Computed values

NaCl-type ZnSe by r2SCAN → volume 18.8 Å³/atom [observed: ZnSe (F-43m): volume = 22.55 Å³/atom (diffraction)]
hexagonal K3Bi (space group P63/mmc), (0001) surface, 16.3 Å film by HISS+SOC → ionization potential 2.26 eV
ThTlTe2Br (001) surface (space group #11), film 9.1 angstroms in thickness by PBEsol → surface energy 0.11 J/m2
ordered CdS0.75Te0.25 (11-20) surface (space group #160), film 4.2 angstroms in thickness by HSE06 → electron affinity 3.38 eV
ordered W0.25Mo0.75S0.75Te1.25 (space group #6), point defect S_{Te}⁰ (site 2 of 5), 24 atoms per supercell by rVV10 → calculated widest gap near the Fermi level 0.483 eV, calculated gap between filled and empty levels 0.483 eV
BaPtPdAl2 (110) surface (space group #67), film 8.9 angstroms in thickness by HSE06 → work function 3.19 eV
Ga2SiSe (110) surface (space group #122), film 6.0 angstroms in thickness by PBEsol → surface energy 0.74 J/m2
AlB2P3 (space group #25), point defect Ge_{Al}, on 1 of 8 sublattice sites by PBEsol (remark: doubtful) → substitution energy 0.99 eV
TaNi2Te2 (space group Pnma), sheet, 2 layers by rVV10 → calculated band gap 0.00 eV
Cu2ZnSnSSe3 (space group #1), point defect Cl_{S}, on 1 of 4 sublattice sites by HSE06 (remark: doubtful: it includes the strain energy of another functional's geometry) → substitution energy 0.66 eV
Ta2Si (space group I4/mcm), Be substituting for Si, 25% Be by SCAN → density of states within about 0.4 eV of the Fermi level 0.478 states/eV per atom
MgPt4PdSb (space group #123), point defect Pd_{Mg}⁰, relative to the pure elements, supercell of 28 atoms by PET-OMAD-S (machine-learned potential) → formation energy 2.36 eV
MgCo3Al2, (110)-cut slab, ca. 8 Å thick, outermost aluminum exchanged for gallium by r2SCAN → density of states within about 0.2 eV of the Fermi level 0.467 states/eV per atom, spin polarisation near the Fermi level -26.96 %, largest spin moment on one atom 1.762 μB
La6RuPt2Pd (space group #146), point defect H_{i}⁰, 30 atoms per supercell by PBEsol → density of states within about 0.4 eV of the Fermi level 0.802 states/eV per atom
Ti3Mo2Pt (010) surface (space group #65), film 19.9 angstroms in thickness by r2SCAN → density of states within about 0.2 eV of the Fermi level 0.943 states/eV per atom
LuScTa2O8 (space group P2), Mo substituting for Ta (site 2 of 2), 1 in 4 by r2SCAN → substitution energy 4.03 eV
Ag14GaSn (space group #38), point defect V_{Ag}⁰ (site 2 of 7), 32 atoms per supercell by HISS → density of states within about 0.4 eV of the Fermi level 0.249 states/eV per atom
MgNi4Ga3 (space group #166) by LDA (remark: doubtful: it includes the strain energy of another functional's geometry) → formation energy -0.37 eV/atom
Zr3TiWSi3 (space group #188), point defect Hf_{Ti}, on 1 of 4 sublattice sites by r2SCAN → substitution energy 0.34 eV
Mg9In2Sn (space group #123), point defect V_{Mg}⁰ (site 4 of 4), 24 atoms per supercell by LDA → density of states within about 0.4 eV of the Fermi level 0.407 states/eV per atom
BaSrTiRuO6 (space group #216) by PBEsol (remark: doubtful: two programs disagree under PBEsol) → density of states within about 0.4 eV of the Fermi level 0.308 states/eV per atom, energy of mixing from Sr2TiRuO6 and Ba2TiRuO6 in the Fm-3m structure 5.333 meV/atom
PbSnSe2 (space group #160), free-standing 2D crystal, 3-layer slab by rVV10 → cleavage energy 1.22 J/m2
GeBiSbTe4 (space group P2), neutral Te interstitial, 28-atom cell by LDA → calculated gap between filled and empty levels 0.000 eV
AsP5, point defect P_{As}⁰ in a sheet, 30 atoms per supercell by sX-LDA → calculated widest gap near the Fermi level 1.338 eV, calculated gap between filled and empty levels 1.338 eV